Computed values

Formula	Space group	Case	observed	Method	Result
B2 TiFe	-	constrained to the TiRe lattice	unstrained TiFe (B2 (CsCl type), Pm-3m): C44 74.9 GPa (ultrasonic resonance and velocity); unstrained TiFe (CsCl type, Pm-3m): Debye temperature 529 K (Mossbauer lattice temperature from 78-295 K slope, bare Fe atom mass assumed, 57Fe Mossbauer recoil-free fraction)	DFT (PBEsol)	elastic constant C44 44.15 GPa; largest spin moment on one atom 0.000 μB; Poisson's ratio (Hill average) 0.228; longitudinal speed of sound in a polycrystal 5.537 km/s; transverse speed of sound in a polycrystal 3.287 km/s; elastic Debye temperature 443.0 K
hexagonal vanadium diboride	-	at a pressure of 5 GPa	VB2 (P6/mmm) at ambient pressure: Debye temperature 693 K (calorimetric, low temperature, acoustic modes only convention, low-temperature heat capacity)	PET-OMAD-S (machine-learned potential)	elastic constant C44 243.0 GPa; Poisson's ratio (Hill average) 0.169; longitudinal speed of sound in a polycrystal 10.64 km/s; transverse speed of sound in a polycrystal 6.717 km/s; elastic Debye temperature 1123 K
rock-salt ScBi	Fm-3m	-	-	DFT (PBEsol)	elastic constant C44 21.38 GPa; Poisson's ratio (Hill average) 0.279; longitudinal speed of sound in a polycrystal 3.704 km/s; transverse speed of sound in a polycrystal 2.051 km/s; elastic Debye temperature 229.0 K
B2 CaCd	Pm-3m	-	-	DFT (PBEsol)	elastic constant C44 32.73 GPa; Poisson's ratio (Hill average) 0.253; longitudinal speed of sound in a polycrystal 3.695 km/s; transverse speed of sound in a polycrystal 2.123 km/s; elastic Debye temperature 234.7 K
Heusler HfNi$_2$Al	-	-	Debye temperature 287 K (Heusler)	DFT (PBEsol)	elastic constant C44 56.73 GPa; Poisson's ratio (Hill average) 0.363; longitudinal speed of sound in a polycrystal 4.986 km/s; transverse speed of sound in a polycrystal 2.314 km/s; elastic Debye temperature 324.9 K
tetragonal CuTaW$_2$	P4mm	-	-	SevenNet-0 (machine-learned potential)	elastic constant C44 44.68 GPa; Poisson's ratio (Hill average) 0.436; longitudinal speed of sound in a polycrystal 4.013 km/s; transverse speed of sound in a polycrystal 1.353 km/s; elastic Debye temperature 183.9 K
tetragonal B$_3$N$_2$As	I-4m2	-	-	PET-OMAD-S (machine-learned potential)	elastic constant C44 241.0 GPa; Poisson's ratio (Hill average) 0.170; Vickers hardness (empirical estimate) 31.66 GPa; longitudinal speed of sound in a polycrystal 10.68 km/s; transverse speed of sound in a polycrystal 6.734 km/s; elastic Debye temperature 1098 K
CaAgTeF	P4/nmm	-	-	PET-OMAD-S (machine-learned potential)	elastic constant C44 24.93 GPa; Poisson's ratio (Hill average) 0.325; longitudinal speed of sound in a polycrystal 3.812 km/s; transverse speed of sound in a polycrystal 1.940 km/s; elastic Debye temperature 238.0 K